ErScAuGa in No. 216 was studied in DFT-PBEsol, where its volume equals 20.4 Å³ per atom. TiMoSe4 in P-3m1 was studied in GFN1-xTB (tight binding) (remark: doubtful: it relaxed to a cell whose proportions differ from the given one's by over 8%), where its volume equals 19.8 Å³ per atom. MnS₂ in No. 58 was studied in DFT-PBEsol, where its volume equals 13.5 Å³ per atom. Experiment gives MnS2 (Pa-3) a volume of 18.76 Å³/atom (diffraction). Ba₂ZnN₂ in No. 139 (-3% biaxial strain in the (100) plane) was studied in MACE-MPA-0 (machine-learned potential), where its volume equals 22.1 Å³ per atom. Experiment gives unstrained Ba2ZnN2 (I4/mmm) a volume of 22.51 Å³/atom (diffraction).